CaPbNb2O6 in P4/mmm by SevenNet-l3i5 (machine-learned potential) (remark: without LO-TO splitting) => ω_max(Γ) 636 cm^-1
alpha-quartz SiO2 in P3121, -1% biaxial strain in the (0001) plane by DFT-PBE => unit-cell parameter a 4.972 angstrom, c lattice constant 5.531 angstrom, volumetric mass density 2.527 g/cc, average nearest-neighbor distance 1.635 angstrom, minimum first-shell distance around O 1.635 angstrom, distance from oxygen to the furthest atom in its first coordination sphere 1.639 angstrom [lab value: unstrained SiO2 (quartz, P3121): a = 4.9, c = 5.4 Å (single crystal); unstrained SiO2 (β-quartz (low-temperature, trigonal), P3121): density 2.65 g/cm³ (298 K)]
AsNbS4 in I-4 by PBE+D3(BJ) => hole effective mass mh* harmonically averaged over directions 0.492 m0
rhombohedral Fe₃PdCo₃ in R3, #146 by revPBE => formation enthalpy 0.04 eV per atom
TiWN in Cm, -1.5% biaxial strain in the (001) plane by AM05 => cell volume per atom 11.7 Å³ per atom
ZrWTaC3 in P3m1 by PET-OMAD-S (machine-learned potential) => compression modulus 294 GPa
ZrS2, sheet, -0.75% biaxial strain in its plane by SevenNet-l3i5 (machine-learned potential) (remark: without LO-TO splitting) => ω_max(Γ) 359 cm^-1
orthorhombic W₃Ta₂Ge₂Si₈ in Fmm2, #42, biaxial ε∥ = +2%, (001) plane by MACE-MPA-0 (machine-learned potential) => cell volume per atom 14.6 Å³ per atom
rutile germanium dioxide in P4₂/mnm, #136 by rSCAN (remark: without LO-TO splitting) => ω_max(Γ) 872 cm^-1 [lab value: highest zone-centre phonon 873 cm⁻¹ (rutile-type, 300 K, micro-Raman spectroscopy)]
Bi₃SbTe₆, two-dimensional crystal by DFT-r2SCAN => conduction-band effective mass 0.11 m0
PbAg2O2 in I41/amd by AM05 => theoretical lowest direct band-gap energy E_dir 1.208 eV
trigonal GeSi₅ in P3m1, #156, ε_biax = +2.25% in the (0001) plane, all other strains zero by GFN1-xTB (tight binding) (remark: without LO-TO splitting) => ω_max(Γ) 404 cm^-1
Ge3C in C2/m, +2% biaxial strain in the (010) plane by DFT-PBE => theoretical band gap 0.00 eV
hexagonal WMoS₂Te₂ in P6̄m2, #187, biaxial ε∥ = +0.75%, (0001) plane by DFT (LDA) => theoretical band gap 0.00 eV
orthorhombic phosphorus in Cmce, #64, external pressure of 1 GPa by DFT (LDA) (remark: without LO-TO splitting) => ω_max(Γ) 452 cm^-1 [lab value: P (orthorhombic A17 black phosphorus, Cmce) at ambient pressure: highest zone-centre phonon 467 cm⁻¹ (Raman)]
titanium dioxide-II, -3% [010] uniaxial strain, lateral dimensions fixed by DFT-r2SCAN => hole effective mass mh* harmonically averaged over directions 2.310 m0, E(ε) − E(0) 10.91 meV per atom, uniaxial normal stress (compression negative) -10.96 GPa [lab value: unstrained TiO2 (anatase, I41/amd): hole mass 0.8 m_e (298 K)]
trigonal WZrN₂ in P3̄m1, #164 by DFT-PBE => cell volume per atom 11.1 Å³ per atom
tetragonal GaAuBa₂O₄ in P4/mmm, #123 by SevenNet-0 (machine-learned potential) => single-crystal elastic constant C44 32.29 GPa
Zr4S5Se3, sheet, +3.2% biaxial strain in its plane by DFT-PBEsol => CBM depth below vacuum 5.18 eV
HgZnS2 in P63mc by DFT-r2SCAN => conduction-band effective mass 0.10 m0
Nb in Im-3m, at 12 GPa by DFT-r2SCAN => DOS within ~0.2 eV of EF 1.357 states/eV per atom, Fermi velocity averaged over the Fermi surface 6.223 10⁵ m/s
lead(II) oxide, two-dimensional crystal, in-plane uniaxial ε = +1.5%, ⊥ shortest lattice translation by DFT-PBEsol => E(ε) − E(0) -0.060 meV per atom, uniaxial stress (tension positive) -0.042 N/m
α-calcium, -3% strain applied along the [001] axis by DFT-r2SCAN => theoretical band gap 0.00 eV [lab value: unstrained Ca (fcc, Fm-3m): band gap 0 eV (a metal, no gap)]
orthorhombic dicobalt germanide in Pnma, #62 by r²SCAN+rVV10 => total magnetic moment per atom 0.58 μB/atom